DFT results

Formula  Space group  Functional  Remark  Result  lab value
gamma-Si$_3$N$_4$  Fd$\bar{3}$m  vdW-DF2  -  a 7.881 Å  a = 7.8 Å (γ, powder, X-ray diffraction)
neighborite (NaMgF$_3$)  -  DFT-PBEsol  -  a 5.506 Å; lattice constant b 7.667 Å; cell parameter along the c axis 5.355 Å  a = 5.481, b = 7.633, c = 5.329 Å (4 K, diffraction, on the paper's own axes)
Ba3ThSe7  Imm2  vdW-DF3-opt2  -  a 5.803 Å; lattice constant b 12.437 Å; cell parameter along the c axis 9.491 Å  -
MoI$_2$ (molybdenum iodide)  Cmce  DFT-PBE  it relaxed far from the starting structure  a 17.476 Å; lattice constant b 12.877 Å; cell parameter along the c axis 12.868 Å  a = 15.803, b = 12.562, c = 12.562 Å (diffraction, on the paper's own axes)
WCl$_4$ (tungsten chloride)  C2/m  optB86b-vdW  -  a 11.726 Å; lattice constant b 6.445 Å; cell parameter along the c axis 8.147 Å; unit-cell angle β 131.45 deg  a = 11.782, b = 6.475, c = 8.062 Å (single crystal, single-crystal X-ray diffraction, on the paper's own axes)
Y-Al compound YAl$_2$  Fd$\bar{3}$m  DFT-PBEsol  -  a 7.813 Å  a = 7.857 Å
hcp Sc  P6$_3$/mmc  optB88-vdW  -  a 3.293 Å; cell parameter along the c axis 5.094 Å  a = 3.31, c = 5.25 Å (hcp (A3))
Li(H$_2$SeO$_3$)(HSeO$_3$)  Pc  optB88-vdW  -  a 5.460 Å; lattice constant b 7.891 Å; cell parameter along the c axis 7.123 Å; unit-cell angle β 122.25 deg  -
dhcp La  P6$_3$/mmc  DFT-r2SCAN  -  a 3.781 Å; cell parameter along the c axis 12.035 Å  a = 3.77, c = 12.159 Å (hexagonal)
o-Fe$_7$C$_3$  Pnma  HSE06+D3  -  a 4.692 Å; lattice constant b 6.905 Å; cell parameter along the c axis 11.882 Å  a = 4.537, b = 6.892, c = 11.913 Å (diffraction, on the paper's own axes)
scheelite-type CaMoO4  I41/a  rev-vdW-DF2  -  a 5.230 Å; cell parameter along the c axis 11.395 Å  a = 5.23, c = 11.44 Å
vacancy-ordered double perovskite Cs2TeBr6  Fm-3m  DFT-r2SCAN  -  a 11.073 Å  a = 10.916 Å (single crystal, 293 K, single-crystal X-ray diffraction)
wurtzite BeO  -  PBE0  -  a 2.686 Å; cell parameter along the c axis 4.360 Å  a = 2.7, c = 4.384 Å (hexagonal)
ThOS  P4/nmm  AM05  -  a 3.939 Å; cell parameter along the c axis 6.708 Å  a = 3.963, c = 6.746 Å (PbFCl type)
Ni-Nb-Al compound Ni$_2$NbAl  Fm$\bar{3}$m  DFT-r2SCAN  -  a 5.953 Å  a = 5.976 Å (experimental value quoted from da Rocha et al.)
Cs2HgSn3Se8  P212121  DFT-HSE06  -  a 8.111 Å; lattice constant b 13.621 Å; cell parameter along the c axis 18.808 Å  a = 7.92, b = 12.666, c = 18.538 Å (293 K, diffraction, on the paper's own axes)
B3 BeSe  -  DFT-r2SCAN  -  a 5.167 Å  a = 5.14 Å (cF8)
orthoferrite YFeO$_3$  -  LAK  -  a 5.650 Å; lattice constant b 7.671 Å; cell parameter along the c axis 5.322 Å  a = 5.591, b = 7.604, c = 5.282 Å (powder XRD, on the paper's own axes)
Pd-In compound PdIn  Pm$\bar{3}$m  PBE+D3  -  a 3.259 Å  a = 3.249 Å (B2)
Cs2SnP2Se6  P21/c  SCAN  -  a 10.198 Å; lattice constant b 12.998 Å; cell parameter along the c axis 11.355 Å; unit-cell angle β 94.44 deg  -
Fe3Al  Fm-3m  revTPSS  -  a 5.672 Å  a = 5.78 Å (DO3, given for 25-35 at.% Al)
CdCr$_2$Se$_4$ spinel  -  r2SCAN+rVV10  -  a 10.761 Å  a = 10.721 Å (spinel)
Cs$_2$HfF$_6$ (cesium hafnium fluoride)  P$\bar{3}$m1  vdW-DF2  -  a 6.508 Å; cell parameter along the c axis 5.066 Å  a = 6.39, c = 5 Å (hexagonal, powder, X-ray diffraction card)
chalcopyrite CuInS$_2$  I$\bar{4}$2d  revTPSS  -  a 5.526 Å; cell parameter along the c axis 11.164 Å  a = 5.517, c = 11.05 Å (tetragonal)
c-Si  -  BEEF-vdW  -  a 5.460 Å  a = 5.431 Å (α, cF8, 298 K)
AgI  F-43m  r2SCAN+D3  -  a 6.526 Å  a = 6.495 Å (miersite, sphalerite type, 298 K, X-ray diffraction)
δ-Y2S3  P21/m  DFT-r2SCAN  -  a 10.201 Å; lattice constant b 4.033 Å; cell parameter along the c axis 17.646 Å; unit-cell angle β 98.63 deg  -
cubic SrF$_2$  -  r2SCAN-L  -  a 5.792 Å  a = 5.81 Å (fluorite)
Ba3NiSb2O9  P63mc  revPBE  -  a 5.912 Å; cell parameter along the c axis 14.633 Å  a = 5.837, c = 14.392 Å (diffraction)
MnI2  P-3m1  r2SCANh  -  a 4.162 Å; cell parameter along the c axis 7.135 Å  a = 4.146 Å (hexagonal)
BiMg2VO6  Pnma  RPBE  -  a 12.734 Å; lattice constant b 5.563 Å; cell parameter along the c axis 8.098 Å  -
h-LuMnO$_3$  P6$_3$cm  DFT-HSE06  -  a 6.039 Å; cell parameter along the c axis 11.348 Å  a = 6.046, c = 11.367 Å (300 K, neutron powder diffraction)